We ran DFT-PBE on the (10-10) surface of MoAl5 (P6322) (8.5 Å film) and found that its average nearest-neighbor distance is 2.679 Å, its slab thickness d between the centres of the outermost atoms is 7.144 Å and its minimum distance between any two atoms is 2.612 Å.
When a neutral Zr-on-Hf antisite in HfZrW4 (F-43m) (24-atom cell) is calculated with revPBE, the density of electronic states g(E) within roughly 0.4 eV on either side of the Fermi level is 0.484 states/eV per atom.
When Ga3AlP3Sb (Pmm2, No. 25) is calculated with DFT-PBEsol (remark: doubtful), the average electron effective mass is 0.17 m_0.
When Pt substituting for Au (Pt(Au)) in AuLi3 (Fm-3m, No. 225) (1 out of 8) is calculated with DFT-r2SCAN (remark: doubtful: it includes the strain energy of another functional's geometry), the substitution energy E_sub is -0.15 eV.
When an atomically thin sheet of Hf4TiSe10 (C2/m, No. 12) (2 monolayers) is calculated with PET-MAD-S 1.6+D3(BJ) (machine-learned potential), the cleavage energy Ecl is 0.37 J/m².
When the (110) surface plane of MnCuCdAl (P4mm, No. 99) (6.0 Å thick film) is calculated with DFT (LDA), the density of electronic states g(E) within roughly 0.2 eV on either side of the Fermi level is 0.693 states/eV per atom, the spin polarization near the Fermi level is -35.55 % and the highest spin magnetic moment among all atomic sites is 3.772 μB.
Experiment gives Sc (P63/mmc) a Poisson's ratio of 0.279 (polycrystal, 295 K), a longitudinal speed of sound of 5.57 km/s (polycrystal, transducer transit time) and a transverse speed of sound of 3.07 km/s. Experiment gives Sc (phase not stated) a Debye temperature of 360 K (calorimetric, from low-temperature heat capacity). When Sc (Fm-3m) is calculated with DFT-PBEsol, the Poisson's ratio νH in the Hill approximation is 0.296, the polycrystalline P-wave velocity is 5.287 km s⁻¹, the aggregate shear-wave velocity VS is 2.845 km s⁻¹ and the Debye temperature derived from elastic moduli is 329.7 K.
When Sb substituting for S (Sb(S)) (next to 3 Re) in SnReS4 (P-6m2, No. 187) (1 out of 16) is calculated with PBE+D3(BJ), the length of lattice vector a is 3.422 Å, the cell length c is 11.69 Å, the mean dopant-site bond length (CN = 3) is 2.791 Å and the relative variation of the volume per atom is 0.756 %.
When the (010) surface plane of CrCoCu (Imm2, No. 44) (8.7 Å thick film) is calculated with DFT (LDA) (remark: doubtful: it includes the strain energy of another functional's geometry), the specific surface energy is 3.35 J/m².
In experiments on bulk GaS (P63/mmc), the smallest direct gap is 2.8 eV (298 K, approximate one-photon absorption edge). When an atomically thin sheet of β-GaS (P63/mmc, No. 194) (4 monolayers) is calculated with PBE0@PBE, the theoretical direct band gap is 3.464 eV.
When Sb substituting for Ge (Sb(Ge)) (site 1 of 2) in HfZrGe2O8 (I-4m2, No. 119) (1 out of 6) is calculated with DFT-r2SCAN, the total spin moment ms of the cell is 1 μB and the highest spin magnetic moment among all atomic sites is 0.195 μB.
When a neutral vacancy on the Li sublattice (V(Li)) (site 1 of 2) in Li2TaNbO6 (R3, No. 146) (40-atom supercell) is calculated with DFT-r2SCAN, the average outward breathing displacement of the defect's nearest neighbours is 0.112 Å and the maximum host-atom displacement is 0.151 Å.
When the (010) surface of Ti2NbN3 (Immm) (8.6 Å film) is calculated with DFT (LDA), the workfunction is 3.34 eV.
Experiment gives bulk Rh2O3 (I, R-3c) a band gap of 1.4 eV. When the (0001) surface plane of Rh2O3 (R-3c, No. 167) (9.3 Å thick film) is calculated with HSE06@PBE, the theoretical bandgap is 1.65 eV.
When the (001) surface of Ti2CN (Pmmn) (18.1 Å film) is calculated with DFT-PBE, the theoretical bandgap is 0.00 eV.
When TiRuO4 (Cmmm, No. 65) is calculated with DFT-PBEsol, the density of electronic states g(E) within roughly 0.4 eV on either side of the Fermi level is 0.551 states/eV per atom, the spin polarization near the Fermi level is -30.52 % and the highest spin magnetic moment among all atomic sites is 0.609 μB.
When Al4P2AsSb (Cm, No. 8) is calculated with DFT-PBE, the length of lattice vector a is 13.48 Å, the b-axis length is 4.059 Å, the cell length c is 7.027 Å, the volumetric mass density is 3.216 g/cm³, the average nearest-neighbor distance is 2.437 Å and the conventional-cell β is 100.0 degrees.
We ran DFT-PBEsol on a neutral vacancy on the S sublattice (V(S)) (site 4 of 4) in Pb4SnS4Te (Cm, No. 8) (relative to the pure elements, supercell of 30 atoms) and found that its formation energy E_f is 1.98 eV.
When Bi substituting for Te (Bi(Te)) (site 5 of 5) in CuSb2GaTe5 (P3m1, No. 156) (1 out of 20) is calculated with PBE+D3(BJ), the length of lattice vector a is 4.132 Å, the cell length c is 16.30 Å, the mean dopant-site bond length (CN = 3) is 3.016 Å and the relative variation of the volume per atom is 0.106 %.
When the (110) surface plane of YScN2 (P4/mmm, No. 123) (4.7 Å thick film) is calculated with DFT-HSE06, the conduction band minimum below the vacuum level is 1.96 eV.
We ran PBE+D3(BJ) on In2SbAsSeTe5 (Pm) and found that its atomic volume is 28.7 Å^3/atom.
We ran DFT-r2SCAN on the (010) surface plane of ZrTaN2 (C2/m, No. 12) (4.6 Å thick film) and found that its theoretical bandgap is 0.00 eV.
We ran DFT-r2SCAN on the (110) surface of RhCo4 (I4/m) (4.0 Å film) and found that its net magnetization is 1.78 Bohr magnetons per atom.
We ran DFT-PBEsol on Cd4MgZn3Se3Te5 (Pm) and found that its hole eff. mass (directional harmonic avg.) is 0.189 m_0 and its energy of mixing ΔE_mix (reference states: Cd4Zn4Se3Te5 and Cd4Mg4Se3Te5, both in space group Pm) is -1.424 meV atom⁻¹.
When Mo3MnAl2 (P4mm) is calculated with DFT-PBEsol, the bulk modulus is 202 GPa.
In the lab, TiO2 (rutile, P42/mnm) shows a mean surface energy of 2.2 J/m² (calorimetry). When the (101) surface plane of rutile (TiO2) (9.9 Å thick film) is calculated with PBE+U (remark: doubtful: it includes the strain energy of another functional's geometry), the specific surface energy is 1.32 J/m².
We ran SevenNet-0 (machine-learned potential) on the (110) surface plane of CaH2 (Fm-3m, No. 225) (17.1 Å thick film) and found that its specific surface energy is 0.59 J/m².
In experiments on BN (hexagonal, P63/mmc), the band gap is 5.9 eV (monolayer, 298 K, approximate value). When a sheet of BN (Fmm2) (2 layers) is calculated with HSE06@PBE, the theoretical bandgap is 5.41 eV.
We ran DFT-r2SCAN on the (10-10) surface of WMo2 (P-3m1) (3.8 Å film) (remark: doubtful: it includes the strain energy of another functional's geometry) and found that its specific surface energy is 3.22 J/m².
When Cu2In2SSe3 (C2, No. 5) is calculated with DFT-PBE, the formation energy is -0.46 eV atom⁻¹.
When the (11-20) surface plane of Ca2NCl (P-3m1, No. 164) (3.6 Å thick film) is calculated with DFT-PBEsol, the specific surface energy is 0.79 J/m².
When FeO (Fm-3m) is measured, the volume is 10.12 Å³/atom (298 K, diffraction). We ran PET-OMat-S (machine-learned potential) on FeO (Fm-3m, No. 225) and found that its atomic volume is 10.6 Å^3/atom.